When In4Ga2As3Sb3 [Amm2] (under an applied pressure of 3 GPa) is calculated with r2SCAN, the lattice constant a is 16.41 Å, the lattice constant b is 5.528 Å, the lattice constant c is 6.227 Å, the density is 6.990 g/cm³ and the mean distance to the nearest neighbour is 2.703 Å. When bismuth ferrite [R3c] (magnetic ordering: ferromagnetic) is calculated with PBEsol, the lattice constant a is 5.478 Å, the lattice constant c is 13.45 Å, the density is 8.914 g/cm³ and the mean distance to the nearest neighbour is 2.035 Å. When BiFeO3 (R3c) is measured, the density is 8.4 g/cm³. When BiFeO3 (rhombohedral perovskite, R3c) is measured, a = 5.581, c = 13.876 Å (powder, calcined at 800 C, multiphase sample, XRD Rietveld). We ran r²SCAN+D3(BJ) on SnGeSSe3 [P3m1] and found that its lattice constant a is 3.668 Å, its lattice constant c is 12.24 Å, its density is 5.360 g/cm³ and its mean distance to the nearest neighbour is 2.592 Å. We ran PBEsol on CuCdGa4Bi4 [C222] (under an applied pressure of 4.5 GPa) (remark: doubtful: the k-mesh, or the interpolation on it, may be too coarse) and found that its lattice constant a is 6.427 Å and its lattice constant c is 6.001 Å. When Cu3VSe2S2 [Cmm2] (under biaxial strain of +1.2% in the (010) plane) is calculated with r2SCAN, the lattice constant a is 7.709 Å, the lattice constant b is 7.823 Å, the lattice constant c is 5.542 Å, the density is 4.607 g/cm³, the mean distance to the nearest neighbour is 2.271 Å and the shortest distance from Se to its first shell of neighbours is 2.341 Å. We ran PBEsol on NbVO5 [Cm] (+1.2% biaxial strain in the (010) plane) and found that its lattice constant a is 12.40 Å, its lattice constant b is 3.668 Å, its density is 4.028 g/cm³, its mean distance to the nearest neighbour is 1.757 Å, its longest distance from V to its first shell of neighbours is 2.071 Å and its strain normal to the (010) plane is -0.815 %. When Si2CGe [Pmn21] is calculated with PBE, the lattice constant a is 3.437 Å, the lattice constant b is 7.168 Å, the lattice constant c is 4.905 Å, the density is 3.870 g/cm³, the mean distance to the nearest neighbour is 2.025 Å and the shortest distance from C to its first shell of neighbours is 1.919 Å. When silver copper sulfide [Cmcm] (under biaxial strain of +1.5% in the (100) plane) is calculated with PBEsol, the lattice constant a is 3.845 Å, the lattice constant b is 6.815 Å, the lattice constant c is 8.168 Å, the density is 6.315 g/cm³, the mean distance to the nearest neighbour is 2.301 Å and the shortest distance from Ag to its first shell of neighbours is 2.416 Å. Experiment gives AgCuS (Cmcm) a = 4.06, b = 6.66, c = 7.99 Å (diffraction, on the paper's own axes). Experiment gives unstrained AgCuS (stromeyerite, Cmcm) a density of 6.26 g/cm³.